Computed values

O₃SrTi (P4mm), -0.8% biaxial strain in the (001) plane / GGA-PBE / theoretical Eg (direct): 2.442 eV [experimental value: unstrained O3SrTi (perovskite, Pm-3m): smallest direct gap = 3.75 eV (ellipsometry)]
Br₄Cs₆O (R3̄c) / HSE06@PBE / theoretical Eg (direct): 3.156 eV